Simulation summary

## cubic double perovskite Cs$_2$KInCl$_6$
r2SCAN meta-GGA results
volume: 33.0 Å³ per atom

## Hf$_2$PdIn in P4/mmm, No. 123
DFT-LDA results
volume: 18.4 Å³ per atom

## Ga$_2$AlN$_3$ in P3m1, No. 156
DFT (PBEsol) results
volume: 11.1 Å³ per atom

## SrNiGe3 in I4mm
r2SCAN meta-GGA results
volume: 19.0 Å³ per atom

## Ti$_2$NbPd in Fm$\bar{3}$m, No. 225
r2SCAN meta-GGA results
volume: 16.0 Å³ per atom

## ScAl$_3$N$_4$ in P3m1, No. 156
PET-MAD-S 1.6 (machine-learned potential) results
volume: 11.4 Å³ per atom

## Sc$_2$AuIn in P4/mmm, No. 123
HISS results
volume: 21.0 Å³ per atom

## AcLuO$_3$ in Cm, No. 8
DFT (PBEsol) results
remark: doubtful: the cell's symmetry or starting geometry may have kept it from a lower structure
volume: 15.2 Å³ per atom

## ScNbAl4 in F-43m
r2SCAN-L results
volume: 16.5 Å³ per atom

## InAl$_7$N$_5$AsP$_2$ in Pm, No. 6, -2% uniaxial deformation along [010]
r2SCAN meta-GGA results
volume: 14.4 Å³ per atom

## Ag$_2$ZnSiS$_2$Se$_2$ in C2, No. 5
MACE-MPA-0 (machine-learned potential) results
volume: 23.2 Å³ per atom

## full-Heusler CrCo$_2$Al
r2SCAN meta-GGA results
volume: 11.4 Å³ per atom

## Cu2CdSnSeTe3 in Cm, +1.5% uniaxial strain along [010]
r2SCAN meta-GGA results
volume: 28.9 Å³ per atom

## Y$_4$Co$_4$InGa in C2/m, No. 12
r2SCAN meta-GGA results
volume: 19.4 Å³ per atom

## BiInSb2S6 in Imm2
DFT (PBEsol) results
volume: 22.5 Å³ per atom

## Sc$_3$RbCu$_2$O$_6$ in C2/m, No. 12
HSE06 hybrid DFT results
volume: 14.2 Å³ per atom

## ScRhNiCd in F$\bar{4}$3m, No. 216
vdW-DF-cx results
volume: 15.5 Å³ per atom

## half-Heusler LiMgAs
MS-PBEl results
volume: 19.9 Å³ per atom

## Mg3V2O8 in Cmce
PET-MAD-S 1.6 (machine-learned potential) results
volume: 11.0 Å³ per atom

## Y$_2$ScInN$_4$ in Cmmm, No. 65, at 2.5 GPa
r2SCAN meta-GGA results
volume: 13.3 Å³ per atom

## RbMg$_4$Sb$_3$ in P4/mmm, No. 123
DFT (PBEsol) results
volume: 30.4 Å³ per atom

## KCdI2Br in P4/mmm
SCAN+rVV10 results
volume: 37.9 Å³ per atom

## LiGaSTe in I2$_1$2$_1$2$_1$, No. 24
HSE06 hybrid DFT results
volume: 24.4 Å³ per atom

## Sc$_4$Hf$_2$AlInC$_2$ in I4/mmm, No. 139
SCAN+rVV10 results
volume: 17.9 Å³ per atom

## Na$_2$ScGaS$_4$ in I$\bar{4}$, No. 82
PET-OMAD-S (machine-learned potential) results
volume: 24.1 Å³ per atom

## SiO$_2$ (silicon dioxide) in Pnma, No. 62
MS-B86bl results
volume: 8.6 Å³ per atom
measured: SiO2 (P3221): volume = 12.56 Å³/atom (298 K, diffraction)

## CsNbO$_3$ (caesium niobate) in R3m, No. 160
HSE12 results
volume: 15.3 Å³ per atom
measured: CsNbO3 (P21/c): volume = 18.67 Å³/atom (diffraction)

## Ag$_2$CdGeS$_4$ in I$\bar{4}$2m, No. 121
r2SCAN meta-GGA results
volume: 23.0 Å³ per atom

## Cu$_2$GeS$_3$ (copper germanium sulfide) in Imm2, No. 44, -1.5% uniaxial deformation along [010]
vdW-DF-cx results
volume: 18.5 Å³ per atom

## B3 beryllium sulphide
AFQMC results
volume: 14.3 Å³ per atom

## Cu$_2$Si in R$\bar{3}$m, No. 166
HISS results
volume: 13.1 Å³ per atom

## Hf$_2$Ru in P$\bar{3}$m1, No. 164
HSE06 hybrid DFT results
volume: 18.4 Å³ per atom